| crystal | symmetry | case | functional | remark | V/N [Å³ per atom] | observed |
|---|---|---|---|---|---|---|
| InGa3N4 | Cm | -1.5% biaxial strain in the (100) plane | GGA-PBEsol | - | 12.1 | - |
| rock-salt vanadium monohydride | Fm-3m, No. 225 | - | GGA-PBE | - | 7.7 | - |
| PdCoGe2 | Pmn21, No. 31 | - | GGA-PBEsol | - | 14.3 | - |
| Sn2GeSiO8 | Imm2, No. 44 | - | revTPSS | - | 10.6 | - |
| 10H-zinc sulphide | - | - | r²SCAN | - | 19.6 | volume = 19.76 Å³/atom (10-layer polytype, diffraction) |
| zinc-blende gallium antimonide | - | at 4 GPa | GGA-PBEsol | - | 26.7 | - |
| fcc lithium metal | - | - | MS2 | doubtful: the k-mesh, or the interpolation on it, may be too coarse | 19.9 | volume = 21.35 Å³/atom (diffraction) |
| Hg2SeTe | P3m1, No. 156 | +1.2% uniaxial strain along [11-20] | DFT-LDA | - | 31.1 | - |